Calculated properties

HISS run on MgPb6S7 (space group P-1), Te substituting for S (site 4 of 4), 1 in 14 finished: calculated widest DOS gap near the Fermi level EF = 1.435 eV, calculated E_LUMO − E_HOMO = 1.435 eV
HSE run on Ge2 Hf1 O8 Sn1 (space group C2/m), S_O center (next to 1 Ge, 1 Hf and 1 Sn), sublattice concentration 1/24 finished: calculated widest DOS gap near the Fermi level EF = 2.955 eV, calculated E_LUMO − E_HOMO = 2.955 eV
AM05 run on Al1 Ca1 Li1 N2 (space group P21/c) finished: calculated widest DOS gap near the Fermi level EF = 2.734 eV, calculated E_LUMO − E_HOMO = 2.734 eV
HSE run on Ga2 In2 Se3 Te1, V_Ga[0] center (next to 1 In, 1 Se and 2 Te) in a sheet, supercell size: 32 atoms finished: calculated widest DOS gap near the Fermi level EF = 1.713 eV, calculated E_LUMO − E_HOMO = 0.000 eV
r²SCAN run on RbK4CuO2Se (space group P4/mmm) finished: calculated widest DOS gap near the Fermi level EF = 1.490 eV, calculated E_LUMO − E_HOMO = 1.490 eV
r2SCAN+rVV10 run on tetragonal PbTiO3 (space group P4mm) finished: calculated widest DOS gap near the Fermi level EF = 2.138 eV, calculated E_LUMO − E_HOMO = 2.138 eV
r²SCAN run on baddeleyite TiO2, As_Ti center, doped with 25% arsenic finished: calculated widest DOS gap near the Fermi level EF = 1.812 eV, calculated E_LUMO − E_HOMO = 0.000 eV; vs measured: undoped TiO2 (anatase, I41/amd): band gap 3.2 eV
HSE run on Al5 N6 Sc1 (space group P3m1), V_Al[0] center (site 4 of 5), supercell size: 48 atoms finished: calculated widest DOS gap near the Fermi level EF = 1.373 eV, calculated E_LUMO − E_HOMO = 1.373 eV, total magnetization of the cell = 3 μB, largest local spin magnetic moment μ_spin = 0.639 μB
HSE run on tetragonal KNbO3 finished: calculated widest DOS gap near the Fermi level EF = 2.880 eV, calculated E_LUMO − E_HOMO = 2.880 eV
EV93 run on Mg2 S3 Se1 Zn2 (space group R3m), Ga_Zn center (next to 4 S), sublattice concentration 1/8 (remark: doubtful: the moment doesn't fit the electron count, so bands are partly filled on this k-mesh) finished: calculated widest DOS gap near the Fermi level EF = 1.754 eV, calculated E_LUMO − E_HOMO = 0.000 eV
HSE run on Ba2 Bi1 O6 Ta1 (space group R-3), Y_Ba center, sublattice concentration 1/6 finished: calculated widest DOS gap near the Fermi level EF = 2.918 eV, calculated E_LUMO − E_HOMO = 0.000 eV; vs measured: Ba2 Bi1 O6 Ta1 (R-3): band gap 3.2 eV (film, 40 nm, optical absorption)
r2SCAN+rVV10 run on Ge2 I6 Mg1 (space group P-1) finished: calculated widest DOS gap near the Fermi level EF = 2.503 eV, calculated E_LUMO − E_HOMO = 2.503 eV
r2SCAN+D4 run on GaS (space group C2/m) finished: calculated widest DOS gap near the Fermi level EF = 2.270 eV, calculated E_LUMO − E_HOMO = 2.270 eV; vs measured: GaS (P63/mmc): band gap 2.5 eV
B3LYP run on Ge2 In2 O7 (space group Fd-3m), Si_Ge center, sublattice concentration 1/8 finished: calculated widest DOS gap near the Fermi level EF = 3.131 eV, calculated E_LUMO − E_HOMO = 3.131 eV; vs measured: undoped Ge2 In2 O7 (C2/m): band gap 4.43 eV
HSE run on Se2 V1, As_Se center in a sheet, sublattice concentration 1/24 finished: calculated widest DOS gap near the Fermi level EF = 0.583 eV, total magnetization of the cell = 13 μB, largest local spin magnetic moment μ_spin = 1.484 μB
r²SCAN run on Hg3 Mg1 S6 Zn2 (space group Cm), V_S[0] center (next to 3 Hg and 1 Mg), supercell size: 36 atoms finished: calculated widest DOS gap near the Fermi level EF = 1.666 eV, calculated E_LUMO − E_HOMO = 1.666 eV
HSE12s run on bridgmanite (MgSiO3) (space group Pnma), Co substituting for Mg, 1 in 8 finished: calculated widest DOS gap near the Fermi level EF = 6.817 eV, calculated E_LUMO − E_HOMO = 6.817 eV, total magnetization of the cell = 3 μB, largest local spin magnetic moment μ_spin = 2.693 μB; vs measured: undoped MgSiO3 (enstatite, Pbca): band gap 8.8 eV (300 K, normal-incidence specular reflectance)
HSE run on Bi1 Ga1 O4 (space group Cmmm), Cl_O center (next to 1 Bi and 2 Ga), sublattice concentration 1/16 finished: calculated widest DOS gap near the Fermi level EF = 1.820 eV, calculated E_LUMO − E_HOMO = 0.000 eV
HSE run on As1 In8 P6 Sb1 (space group Amm2) finished: calculated widest DOS gap near the Fermi level EF = 0.743 eV, calculated E_LUMO − E_HOMO = 0.743 eV
DD-r2SCANH run on F1 La1 S1 (space group Pnma), Se_S center, doped with 12.5% selenium finished: calculated widest DOS gap near the Fermi level EF = 4.662 eV, calculated E_LUMO − E_HOMO = 4.662 eV; vs measured: undoped F1 La1 S1 (tetragonal, PbFCl type, P4/nmm): optical gap 3.0 eV (diffuse reflectance)
LAK run on Au1 Cr4 In1 S8 (space group F-43m) finished: calculated widest DOS gap near the Fermi level EF = 0.637 eV, calculated E_LUMO − E_HOMO = 0.637 eV
LDA run on Cu2 I4 Zn1 (space group P-42m), Cd_Zn center, sublattice concentration 1/4 finished: calculated widest DOS gap near the Fermi level EF = 0.947 eV, calculated E_LUMO − E_HOMO = 0.947 eV; vs measured: Cu2 I4 Zn1 (I-42m): band gap 3.1 eV (film, optical absorption)
r2SCANh run on ordered In0.375Al0.625N (space group Cm) finished: calculated widest DOS gap near the Fermi level EF = 2.780 eV, calculated E_LUMO − E_HOMO = 2.780 eV
HISS run on davemaoite (CaSiO3) (space group Pm-3m) finished: calculated widest DOS gap near the Fermi level EF = 7.324 eV, calculated E_LUMO − E_HOMO = 7.324 eV
HISS run on As3 Cd6 P9 Si5 Sn1 (space group P1), mid pair finished: calculated widest DOS gap near the Fermi level EF = 2.201 eV, calculated E_LUMO − E_HOMO = 2.201 eV
HSE03 run on Sn3O4 (space group P21/c) finished: calculated widest DOS gap near the Fermi level EF = 2.379 eV, calculated E_LUMO − E_HOMO = 2.379 eV; vs measured: Sn3O4 (P21/c): band gap 2.46 eV (powder, nanostructure, UV-vis diffuse reflectance)
HSE run on MgZn2S2Se (space group Cm), Cl substituting for S (next to 1 Mg and 3 Zn), 1 in 12 finished: calculated widest DOS gap near the Fermi level EF = 3.042 eV, calculated E_LUMO − E_HOMO = 0.000 eV
RS-DDH run on Cs2GeClBr5 (space group I4mm), Si substituting for Ge, 1 in 4 (remark: doubtful) finished: calculated widest DOS gap near the Fermi level EF = 3.073 eV
WC run on CsAlF4 (space group P-62m) finished: calculated widest DOS gap near the Fermi level EF = 7.252 eV, calculated E_LUMO − E_HOMO = 7.252 eV
HSE run on In2 N7 Sc3 Y2 (space group R3m), O_N center (site 3 of 7), sublattice concentration 1/21 finished: calculated widest DOS gap near the Fermi level EF = 1.578 eV, calculated E_LUMO − E_HOMO = 0.000 eV
GW (G0W0@r2SCAN) run on O8 Sr2 Zr3 (space group C2/m), Hf_Zr center (site 2 of 2), sublattice concentration 1/6 finished: calculated widest DOS gap near the Fermi level EF = 5.986 eV, calculated E_LUMO − E_HOMO = 5.986 eV
r2SCAN+D3(BJ)-ATM run on FrRb2TaTe4 (space group I-42m), neutral Rb vacancy, 32-atom cell finished: calculated widest DOS gap near the Fermi level EF = 1.691 eV, calculated E_LUMO − E_HOMO = 0.000 eV